Computed values

| Formula | Space group | Case | Theory | Remark | Result | experimental value |
|---|---|---|---|---|---|---|
| TaWNbAsP2 | Cm | - | SCAN | doubtful: it includes the strain energy of another functional's geometry | ΔH_f -0.6 eV/atom | - |
| ordered In0.5Ga0.5P | Pmn2_1 | -0.75% (001) biaxial strain | DFT (r2SCAN) | - | lowest q = 0 optical phonon frequency ν_opt (minus sign if imaginary) 65.04 cm⁻¹; orientationally averaged electronic relative permittivity ε_r,∞ 9.573; static refractive index n(0) averaged over directions 3.094 | - |
| SiGe2N4 | P21/m | +1% biaxial strain in the (010) plane | DFT (LDA) | - | hole effective mass (harmonic mean over directions) 1.443 m_0 | - |
| cadmium cobalt tin oxide (CdCo2SnO6) | R3 | in the unit cell of CdTi2SnO6 | DFT (PBEsol) | - | calculated energy band gap 0.0 eV | - |
| vanadium molybdenum nitride (VMoN2) | P-3m1 | -3% (0001) biaxial strain | CHGNet 0.3.0 (machine-learned potential) | - | lowest q = 0 optical phonon frequency ν_opt (minus sign if imaginary) 96.53 cm⁻¹ | - |
| Co2NiSi6 | I4/mmm | - | PET-OMAD-S (machine-learned potential) | - | cell volume per atom 13 Å³/atom | - |
| HfTiN2 | Cm | - | DFT (r2SCAN) | - | DOS within ~0.4 eV of E_F 0.379 states/eV per atom; energy relative to the C2/m ordering -2.175 meV atom⁻¹ | - |
| neodymium bismuth oxide (Nd2BiO2) | I4/mmm | +1% (001) biaxial strain | DFT (PBEsol) | - | a 3.967 Å; lattice constant c 13.50 Å; calculated density 8.277 g/cm3; avg. NN distance r_NN 2.547 Å; shortest center-to-vertex distance in the Nd coordination polyhedron 2.286 Å; maximum distance from Nd to its first-shell neighbors 2.286 Å | unstrained Nd2BiO2 (I4/mmm): a = 3.993 Å (powder) |
| ordered YIn0.5Ga0.5O3 | P-6m2 | 4 GPa | HSEsol | - | calculated minimum direct band gap 4.299 eV | - |
| ordered Si0.5Ge0.25Sn0.25 | Pmma | +0.8% [100] uniaxial strain | SevenNet-0 (machine-learned potential) | - | strain energy 0.268 meV atom⁻¹; σ (uniaxial, tension positive) 0.446 GPa | - |
| ordered Ta0.5Nb0.5O2 | Pmmm | -1.2% [010] uniaxial strain | DFT (PBEsol) | - | DOS within ~0.4 eV of E_F 0.441 states/eV per atom; σ (uniaxial, tension positive) -5.452 GPa | - |
| SnC7 | P-43m | - | DFT (LDA) | - | m_e* 0.48 m_0 | - |